Computed values

cubic Hg1 Mg1 Na1 Nd1 in F-43m, -1% uniaxial strain along [001]; PBEsol (remark: not the ground state); cell volume per atom: 26.0 Å3/atom
orthorhombic Cu1 S1 Sc1 Se1 in Pmm2; PBEsol; cell volume per atom: 21.9 Å3/atom
tetragonal Mg1 O1 in P42/mnm, +1% uniaxial strain along [001]; rigid-ion Morse (force field); cell volume per atom: 12.6 Å3/atom [experimental value: unstrained Mg1 O1 (Fm-3m): volume = 9.34 Å³/atom (300 K, diffraction)]
rhombohedral Cd5 S1 Se7 Zn3 in R3m, -1.2% biaxial strain in the (0001) plane; PET-OMat-S (machine-learned potential); cell volume per atom: 26.6 Å3/atom
Zr6NiTe2 in P-62m, -0.8% biaxial strain in the (10-10) plane; SevenNet-l3i5 (machine-learned potential); cell volume per atom: 21.3 Å3/atom
tetragonal Ga1 In1 Se2 in P4/mmm; SCAN; cell volume per atom: 22.9 Å3/atom
trigonal S10 Sn4 Zr1 in P-3m1, +0.8% biaxial strain in the (0001) plane; PBE+D3(BJ); cell volume per atom: 22.6 Å3/atom
Ga-II in I-43d; PET-OMat-S (machine-learned potential); cell volume per atom: 19.0 Å3/atom [experimental value: Ga (Cmcm): volume = 18.68 Å³/atom (257 K, diffraction)]
cubic Pb4 Se3 Te1 in Pm-3m, -2.4% uniaxial strain along [111]; GFN1-xTB (tight binding); cell volume per atom: 27.1 Å3/atom
LiLaBi2 in P4/nmm, +1.5% uniaxial strain along [110]; PBE; cell volume per atom: 28.7 Å3/atom
rhombohedral Bi1 Sb3 Se1 Te5 in R3m, -1.5% uniaxial strain along [001]; PBE+D3(BJ); cell volume per atom: 30.8 Å3/atom
orthorhombic Ni1 Si1 in Pmmn; PET-OMat-S (machine-learned potential); cell volume per atom: 11.6 Å3/atom [experimental value: Ni1 Si1 (Pnma): volume = 12.09 Å³/atom (diffraction)]
B2 NiMn in Pm-3m; r²SCAN; cell volume per atom: 12.6 Å3/atom [experimental value: volume = 13.23 Å³/atom (diffraction)]
In5AlSb6 in P3m1; PET-OMAD-S (machine-learned potential); cell volume per atom: 33.7 Å3/atom
trigonal Cl1 Nb1 Sb1 in P3m1; PBE+D3(BJ); cell volume per atom: 21.6 Å3/atom
monoclinic As1 Cu6 S8 Sb1 in Pm; PET-OMAD-S (machine-learned potential); cell volume per atom: 18.3 Å3/atom
orthorhombic O1 Sn1 in Pmn21; PET-MAD-S 1.6+D3(BJ) (machine-learned potential); cell volume per atom: 19.3 Å3/atom [experimental value: O1 Sn1 (P4/nmm): volume = 17.46 Å³/atom (diffraction)]
tetragonal Cu1 Nd2 O4 in I4/mmm, +0.75% biaxial strain in the (001) plane; PBEsol; cell volume per atom: 12.8 Å3/atom [experimental value: unstrained Cu1 Nd2 O4 (I4/mmm): volume = 13.53 Å³/atom (diffraction)]
Ba2ZrHfO6 in Fm-3m; PBEsol; cell volume per atom: 14.5 Å3/atom
orthorhombic Hf1 O9 Pb3 Zr2 in Cmmm; SevenNet-0 (machine-learned potential); cell volume per atom: 14.8 Å3/atom
hexagonal Na3Sb in P63/mmc; vdW-DF-cx; cell volume per atom: 29.9 Å3/atom [experimental value: volume = 29.48 Å³/atom (diffraction)]
tetragonal Al1 In1 N3 Y1 in P4mm; WC; cell volume per atom: 12.2 Å3/atom
zincblende SnGe; r²SCAN; cell volume per atom: 28.8 Å3/atom
w-BN, +1.2% biaxial strain in the (0001) plane; PET-OMAD-S (machine-learned potential); cell volume per atom: 6.0 Å3/atom [experimental value: unstrained BN (F-43m): volume = 5.91 Å³/atom (diffraction)]